Simulation summary

Calculations on CaO3Pd (Cmcm) with GW (G0W0 from r²SCAN) yield a calculated minimum direct band gap of 2.179 eV.

With DFT-PBEsol, we obtain for MoNb4Ta (Cmmm) (uniaxial strain ε = +1% along [100]) a mean density of states in a window of roughly ±0.2 eV centred on E_F of 1.187 states/eV per atom, an E_strain of 1.101 meV per atom and a longitudinal stress in uniaxial tension (+) or compression (−) of 2.034 GPa.

Calculations on CdInPTe (R3m) with hybrid DFT (HSE06) yield a calculated minimum direct band gap of 0.557 eV and a hole eff. mass (directional harmonic avg.) of 0.169 m_e.

Calculations on NaCl-type indium arsenide (biaxially strained by -2% in the (001) plane) with GFN1-xTB (tight binding) yield a lowest q = 0 optical phonon frequency ν_opt (minus sign if imaginary) of 201.5 cm^-1.

Calculations on HfTiSi2S8 (I-4m2) with DFT-PBEsol (remark: doubtful: the cell and its end members may not have kept one structure) yield an energy of mixing ΔE_mix (reference states: HfSiS4 and TiSiS4, both in space group I41/amd) of 6.847 meV per atom.

With MS-PBEl, we obtain for F6FeHf (R-3m) (remark: doubtful: it includes the strain energy of another functional's geometry) a ΔH_f of -3.0 eV/atom.

Calculations on AgMgSn2Sr (I-4m2) (uniaxial strain ε = +1.5% along [001]) with SevenNet-l3i5 (machine-learned potential) yield an E_strain of 0.712 meV per atom and a longitudinal stress in uniaxial tension (+) or compression (−) of 0.543 GPa.

With hybrid DFT (HSE06), we obtain for CuRu4Ta3 (Pmmm) (uniaxially strained by +4.5% along [001], zero transverse strain) a calculated band gap of 0.0 eV.

With DFT-PBEsol, we obtain for Rb2SbF5 (Cmcm) a mean clamped-ion dielectric constant of 2.420 and an isotropically averaged refractive index n(λ → ∞) of 1.556.

With DFT-PBEsol, we obtain for gamma-Si3N4 (Fd-3m) (+5.4% shear strain between [001] and [110]) (remark: without LO-TO splitting) a highest Γ-point phonon frequency of 964 cm^-1. In the lab, unstrained Si3N4 (beta, P63/m) shows a highest zone-centre phonon of 1045 cm⁻¹ (ceramic, 300 K, micro-Raman).

Calculations on In2NbV5 (I4/mmm) with MACE-MPA-0 (machine-learned potential) yield a volume per atom of 16 Å³ per atom.

With hybrid DFT (HSE06), we obtain for Cd2S2TeZn (I-4m2) a lowest q = 0 optical phonon frequency ν_opt (minus sign if imaginary) of 40.78 cm^-1.